HSE06 run on AlCsTe2 (C2/c), P_Te, 1 out of 24 finished: ΔE_sub = 1.77 eV
HSE06 run on Al4Co3 (R3m) (remark: doubtful: it includes the strain energy of another functional's geometry) finished: enthalpy of formation = -0.12 eV atom⁻¹
r²SCAN run on F4Zr (P21/c) finished: volume = 12.0 Å^3/atom [experimental value: F4Zr (P42/m): volume 12.04 Å³/atom (293 K, diffraction)]
r²SCAN run on MgTi2Pt2 (P4/mbm), (100) surface, 3.8 Å film finished: electronic density of states near the Fermi level (within about 0.2 eV) = 1.277 states/eV per atom
HSE06 run on CuZnTe2 (P3m1) finished: electronic density of states near the Fermi level (within about 0.2 eV) = 0.409 states/eV per atom, average band velocity magnitude at EF = 5.553 10⁵ m/s
BEEF-vdW run on CuIn6Sb2 (P-62m) finished: electronic density of states near the Fermi level (within about 0.2 eV) = 0.476 states/eV per atom
r²SCAN run on perovskite CoF3Na (remark: not the ground state) finished: calculated electronic band gap = 1.32 eV
rev-vdW-DF2 run on AlC2N2Nb3 (P3m1), neutral V_N (next to 3 Al and 1 Nb), 32-atom supercell, elemental reference states (remark: doubtful: it includes the strain energy of another functional's geometry) finished: formation enthalpy = 4.00 eV
r²SCAN run on SnZr2 (Pnma) finished: enthalpy of formation = -0.54 eV atom⁻¹
r²SCAN run on Ge3Te4 (C2/m) finished: volume = 28.3 Å^3/atom
PBEsol run on AsSe3Y4 (Pm-3m), Te_Se, 1 out of 12 finished: ΔE_sub = 1.22 eV
HSE06 run on TbAl3B4O12 (R32) finished: calculated E_gap (HOMO-LUMO) = 6.364 eV, maximum site-projected spin moment = 5.888 μ_B
r²SCAN+D3(BJ)-ATM run on SrI2 (Pbca) finished: volume = 41.7 Å^3/atom [experimental value: volume 41.45 Å³/atom (diffraction)]
EAM (force field) run on FeAg5PdCu2 (Fmm2) finished: volume = 15.3 Å^3/atom
MS-B86bl run on S2Se2SnZr (Pmn21), ultrathin sheet, 2 layers thick finished: calculated electronic band gap = 0.25 eV
r²SCAN run on Mo3Rh5 (Amm2), Mn_Mo (site 3 of 3), 1 out of 12 finished: a-axis lattice constant = 4.371 Å, cell length b = 5.457 Å, c = 9.533 Å, average distance from the dopant site to its 12 nearest neighbors = 2.725 Å, per-atom volume change ΔV/V0 = -0.210 %
r²SCAN run on Si3SnSr2Zn4 (P-4m2) finished: a-axis lattice constant = 4.376 Å, c = 10.65 Å, density = 5.210 g/cm^3, average distance from each atom to its closest neighbor = 2.679 Å, mean Sn–neighbor distance (4 nearest neighbors) = 2.689 Å
r²SCAN+rVV10 run on Co2NiPt (I4/mmm), neutral Pt_Co, 36-atom supercell, elemental reference states (remark: doubtful: it includes the strain energy of another functional's geometry) finished: formation enthalpy = 0.02 eV
PBEsol+SOC run on Al6OsReU4 (P-3m1) (remark: doubtful: the cell and its end members may not have kept one structure) finished: ΔH_mix relative to U2OsAl3 (P63/mmc) and U2ReAl3 (P63/mmc) = 0.945 meV atom⁻¹
HSE06 run on GeSi2Sn (R3m) finished: calculated largest gap near EF = 0.557 eV, calculated E_gap (HOMO-LUMO) = 0.557 eV
HSE06 run on BiMgRb (100) surface (P4/nmm), 4.9 Å slab finished: surface energy σ = 0.32 J m-2
r²SCAN+D3(BJ) run on Sr2ZnS3 (Pnma), P substituting for S (site 2 of 3), 1 in 24 (remark: doubtful: it includes the strain energy of another functional's geometry) finished: ΔE_sub = 3.35 eV
HSE06@PBE run on α-BeBr2, Se_Br, x_Se = 5% finished: calculated largest gap near EF = 3.991 eV, calculated E_gap (HOMO-LUMO) = 2.060 eV, net spin magnetic moment per cell = 1 μ_B, maximum site-projected spin moment = 0.353 μ_B
SevenNet-0+D3(BJ) (machine-learned potential) run on S2Sb2Te (R3m) finished: enthalpy of formation = -0.29 eV atom⁻¹
PBEsol run on IO2PbSb (Cmcm) finished: average high-frequency dielectric constant = 7.267, mean long-wavelength refractive index = 2.696
r²SCAN run on Co5Ni3Si4 (Pm), neutral Si vacancy (site 4 of 4), 24-atom cell finished: average outward relaxation of the first-neighbor shell around the defect = -0.046 Å, greatest distance moved by any host atom = 0.210 Å
HSE06 run on Al4C5Zr2 (R-3m), Mn_Al (site 1 of 2), 1 out of 12 finished: electronic density of states near the Fermi level (within about 0.4 eV) = 0.084 states/eV per atom, spin polarization near the Fermi level = 28.49 %, net spin magnetic moment per cell = 2.175 μ_B, maximum site-projected spin moment = 2.223 μ_B
HSE06 run on AgAlS2 (P3m1) finished: calculated largest gap near EF = 2.841 eV, calculated E_gap (HOMO-LUMO) = 2.841 eV [experimental value: AgAlS2 (I-42d): band gap 3.13 eV (single crystal, room-temperature gap)]
r²SCAN run on Y2ZnSn (P21/m), (010) surface, 6.3 Å film finished: surface energy σ = 1.14 J m-2
PBEsol run on Cd6SSe5 (Cmmm), neutral V_Cd (site 2 of 4), 24-atom supercell finished: electronic density of states near the Fermi level (within about 0.4 eV) = 0.484 states/eV per atom
PBEsol run on Fe2MnNi2 (R-3m) finished: c13 = 104.8 GPa, c33 = 420.7 GPa, c44 = 56.91 GPa, maximum site-projected spin moment = 2.338 μ_B, Poisson's ratio νH in the Hill approximation = 0.355, longitudinal wave velocity of the polycrystalline aggregate = 5.679 km/s
TASK run on Br2HTl (100) surface (I4/mcm), 11.0 Å slab finished: E_vac − E_VBM = 6.65 eV